| formula | symmetry | experiment | functional | volume [Å³/atom] |
|---|---|---|---|---|
| B2Ga2N3Sb | No. 25 | - | LDA | 14 |
| CaO3Sr2 | No. 164 | - | PBE | 16 |
| As2Se3 | C2/m | volume = 23.13 Å³/atom (diffraction) | r²SCAN+D4 | 24 |
| CoGeNiSi | No. 31 | - | MACE-MPA-0 (machine-learned potential) | 13 |